DFT results

ScInAl2N4 (11-20) surface [No. 156], 5.0 Å film by r²SCAN => CBM depth below vacuum 3.34 eV
HfZrN2 [C2/m], (010) surface, 8.1 Å film by GGA-PBE => surface energy 2.68 J/m2
CSi3 [No. 160], neutral silicon vacancy (next to 3 C), 28-atom cell by GGA-PBE => density of states N(E) averaged over approximately E_F ± 0.4 eV 0.170 states/eV per atom
Ge7Si5 [P3m1], Bi substituting for Si (site 4 of 5), 1 in 15 by vdW-DF-cx (remark: doubtful: it includes the strain energy of another functional's geometry) => substitution energy E_sub 1.26 eV
Ga3P3H2 [No. 160], atomically thin sheet, 1 layer by optB88-vdW (remark: doubtful) => ionization energy 3.81 eV
CuPt-ordered In0.5Al0.5P [No. 160], under -2.4% of biaxial strain in the (0001) plane ({111} on the underlying cubic axes) by HSE => computed largest gap near E_F 1.786 eV, computed energy gap between occupied and unoccupied states 1.786 eV [measured: In0.5Al0.5P (zincblende random alloy, F-43m): smallest direct gap 2.6 eV (film, low-temperature optical absorption)]
CeCuSb2 (100) surface [No. 129], 4.3 Å film by GGA-PBEsol => magnetic moment 0.21 Bohr magnetons per atom
CdSnSeTe [R3m], (11-20) surface, 8.5 Å film by GGA-PBEsol => surface energy 0.30 J/m2
RuO2 (001) surface [No. 136], 6.2 Å film by PBE+D2 (remark: doubtful: it includes the strain energy of another functional's geometry) => surface energy 2.16 J/m2
HfTa2Nb2C5 [No. 8], neutral carbon vacancy (next to 3 Nb and 3 Ta), 30-atom cell by r²SCAN+SOC (remark: doubtful: the average over energy may be far from the value at the Fermi level itself, and can even change the other way) => density of states N(E) averaged over approximately E_F ± 0.4 eV 0.285 states/eV per atom
Al6As4SbP [No. 21] by GGA-PBEsol => B_0 71 GPa
Al3PAsSb [No. 8] by HSE06@PBE => computed direct band gap 1.482 eV
PtS2 [No. 164], atomically thin sheet, 3 layers by GGA-PBEsol => ionization energy 5.39 eV
In3GaSe2S2 [No. 6], cadmium atom occupying a gallium lattice site, 1 in 4 by HSE06@PBE => computed largest gap near E_F 1.603 eV, computed energy gap between occupied and unoccupied states 0.519 eV, net spin magnetization integrated over the cell 1 μ_B, maximum spin magnetic moment on a single atom 0.085 μ_B
diamond-cubic Ge [Fd-3m], (110) surface, 4.0 Å film, hydrogen-capped by GGA-PBEsol => ionization energy 4.89 eV
Co [Fd-3m], Rh substituting for Co (16-fold site), 1 in 24 by GGA-PBEsol => density of states N(E) averaged over approximately E_F ± 0.4 eV 1.221 states/eV per atom, spin polarization around the Fermi energy -65.39 %, net spin magnetization integrated over the cell 40.24 μ_B, maximum spin magnetic moment on a single atom 1.787 μ_B
ordered Sn0.0625Si0.3125Ge0.625 [No. 44] by GGA-PBE => E_mix (ref. Sn3Ge5 and Si3Ge5, both Amm2) 20.29 meV/atom
chalcopyrite ZnSiP2 (110) surface [No. 122], 9.5 Å film by LDA (remark: doubtful: it includes the strain energy of another functional's geometry) => surface energy 1.09 J/m2
GeO2 (100) surface [No. 96], 7.5 Å film by vdW-DF-cx => ionization energy 7.23 eV
Ru3Pt (100) surface [No. 44], 6.8 Å film by GGA-PBEsol => computed VBM–CBM gap 0.00 eV
TiCuAl [No. 156], neutral copper-on-titanium antisite defect, 27-atom cell by GGA-PBE => mean outward NN displacement Δr around the defect -0.015 Å, maximum host-atom displacement Δr_max 0.103 Å
WNbO4 [P-6m2], Al substituting for Nb, 1 in 4 by LDA (remark: doubtful: it includes the strain energy of another functional's geometry) => substitution energy E_sub 1.18 eV
NiPtPdAu [No. 8] by revPBE => computed VBM–CBM gap 0.00 eV
C15b HfNi5, platinum atom occupying a nickel lattice site (16-fold site), 1 in 20 by GGA-PBEsol (remark: doubtful) => density of states N(E) averaged over approximately E_F ± 0.4 eV 1.053 states/eV per atom